## B2 ZrCo (Pm-3m)
r²SCAN results
bulk modulus K: 133 GPa
expt.: bulk modulus = 140 GPa (polycrystal, 296 K, ultrasonic)

## GdMn2Ge2 (I4/mmm)
r²SCAN results
bulk modulus K: 82 GPa